tetragonal GaAl2PAs2 (I-4m2) was studied in GFN1-xTB (tight binding) (remark: without LO-TO splitting), where its highest Γ-point phonon frequency equals 389 cm^-1.

Within MACE-MPA-0+D3(BJ) (machine-learned potential), tetragonal Ge5SiN8 (I-4) is found to have a compression modulus of 196 GPa.

trigonal VSeTe (P3m1) (on the lattice of NbSeTe) was studied in PBE+D3(BJ), where its density of states N(E) averaged over approximately E_F ± 0.4 eV equals 0.567 states/eV per atom, its spin polarization near the Fermi level equals -16.21 % and its max. atomic spin moment m_s equals 0.896 Bohr magnetons.

Cu4SbAs (P4mm) was studied in AM05, where its density of states N(E) averaged over approximately E_F ± 0.2 eV equals 0.307 states/eV per atom.

Within DFT-r2SCAN, pyrochlore La2Ti2O7 (Fd-3m) is found to have a lowest zone-center optical phonon frequency (negative if imaginary) of -96.55 cm^-1.

Within MACE-MPA-0 (machine-learned potential), rhombohedral SrGeS3 (R32) is found to have a formation energy from the elements of -0.75 eV per atom.

Within MACE-MPA-0 (machine-learned potential), 2H-LiNbS2 (at 8 GPa) is found to have a volume per atom of 14.7 Å³ per atom. As measured, LiNbS2 (P63/mmc) at ambient pressure has a volume of 15.49 Å³/atom (diffraction).

Within DFT-PBEsol, RbCSeF3 (P21/c) is found to have a VRH shear modulus G of 3.79 GPa, a Hill-averaged Young's modulus of 9.95 GPa, a Poisson's ratio (Hill) of 0.312, a longitudinal acoustic velocity (polycrystalline average) of 2.164 km/s and a polycrystalline transverse sound velocity of 1.132 km/s.

monoclinic ScTaO4 (P21) was studied in DFT-PBEsol, where its volume per atom equals 10.8 Å³ per atom.

rhombohedral EuZnTe2 (R-3m) was studied in MACE-MPA-0 (machine-learned potential), where its formation energy from the elements equals -0.86 eV per atom.

Within PW91, orthorhombic Ir2B3C (Pmn21) is found to have a density of states N(E) averaged over approximately E_F ± 0.4 eV of 0.346 states/eV per atom.

Within DFT (LDA), Rh2NiCu (Cm) is found to have a formation energy from the elements of 0.08 eV per atom.

Within DFT-PBEsol, YBCO (YBa2Cu3O7) (-4.5% biaxial strain in the (010) plane) is found to have a distance from yttrium to the furthest atom in its first coordination sphere of 2.392 Å and a (010) out-of-plane strain of 4.068 %.

monoclinic Zr7NiSi8 (Pm) was studied in DFT (LDA), where its density of states N(E) averaged over approximately E_F ± 0.4 eV equals 0.465 states/eV per atom.

orthorhombic TaNb3As2Sb2 (Pmm2) was studied in DFT-r2SCAN, where its formation energy from the elements equals -0.42 eV per atom.

tetragonal GeSn2 (I-4m2) was studied in DFT (LDA), where its lowest zone-center optical phonon frequency (negative if imaginary) equals 46.43 cm^-1.

Within DFT-PBEsol, Lu2ScAlO6 (P4/mmm) is found to have a crystal density of 7.869 g/cc, an average distance from each atom to its closest neighbor of 2.009 Å, a unit-cell edge length a of 5.336 Å, a c lattice constant of 3.838 Å and a Lu-site bond length averaged over the 12 nearest neighbours of 2.684 Å.

Within DFT-PBE, Pb2SSe (R-3m) is found to have a unit-cell edge length a of 4.322 Å, a c lattice constant of 21.18 Å, a crystal density of 7.639 g/cc and an average distance from each atom to its closest neighbor of 3.038 Å.

Within DFT-PBEsol, W3Re (Immm) is found to have a polycrystalline transverse sound velocity of 2.866 km/s and a Debye temperature from elastic constants of 382.4 K. When W0.75Re0.25 (alloy, A2 (bcc), Im-3m) is measured, the Debye temperature is 351 K (calorimetric, low-temperature limit).

monoclinic Co2CuAl3 (C2/m) was studied in EAM (force field) (remark: doubtful: it relaxed to a cell whose proportions differ from the given one's by over 8%), where its VRH shear modulus G equals 38.10 GPa and its Hill-averaged Young's modulus equals 100.5 GPa.

Within DFT (LDA), hexagonal Ru3AgS3 (P63/m) is found to have a formation energy from the elements of -0.16 eV per atom.

Within PET-OMat-S (machine-learned potential), trigonal B2NP (P3m1) (remark: without LO-TO splitting) is found to have a highest Γ-point phonon frequency of 960 cm^-1.

rhombohedral InGa4P3As2 (R3m) (+1% biaxial strain in the (10-10) plane) was studied in DFT-PBE, where its theoretical lowest direct band-gap energy E_dir equals 0.764 eV.

orthorhombic In3GaP4 (Amm2) (+0.75% biaxial strain in the (001) plane) was studied in DFT-PBEsol, where its unit-cell edge length a equals 4.109 Å, its b lattice parameter equals 8.223 Å, its c lattice constant equals 11.45 Å, its crystal density equals 4.618 g/cc, its average distance from each atom to its closest neighbor equals 2.458 Å and its min. Ga–1NN distance equals 2.395 Å.

Within PET-OMat-S (machine-learned potential), C15 HfV2 is found to have a volume per atom of 16.3 Å³ per atom. As measured, it has a volume of 16.54 Å³/atom (diffraction).

Within GW (G0W0@PBE), tetragonal SrTiO3 (P4mm) is found to have a theoretical lowest direct band-gap energy E_dir of 3.886 eV. Experiment gives SrTiO3 (cubic perovskite, Pm-3m) a smallest direct gap of 3.77 eV (single crystal, 300 K, spectroscopic ellipsometry).

Within PBE+D3(BJ), Sn3S5Se (P3m1) is found to have a volume per atom of 23.0 Å³ per atom.

CoCuAl2 (P4/mmm) (at 6 GPa) was studied in DFT-PBE, where its density of states N(E) averaged over approximately E_F ± 0.2 eV equals 0.433 states/eV per atom, its avg. Fermi velocity v_F equals 4.980 10⁵ m/s and its spin polarization near the Fermi level equals 5.59 %.

Within r2SCAN+D3(BJ), rhombohedral GaBNP (R3m) (on the lattice of AlBNP) is found to have a theoretical lowest direct band-gap energy E_dir of 1.156 eV.

trigonal Ge3Si5C4 (P3m1) was studied in GFN1-xTB (tight binding), where its lowest zone-center optical phonon frequency (negative if imaginary) equals -483.1 cm^-1.

CdHgS2 (P3m1) (+0.75% biaxial strain in the (0001) plane) was studied in DFT (LDA), where its theoretical energy band gap equals 0.34 eV.

tetragonal Sr2TiNbO6 (P4/mmm) (-1% biaxial strain in the (001) plane) was studied in PET-OMat-S (machine-learned potential), where its volume per atom equals 12.8 Å³ per atom.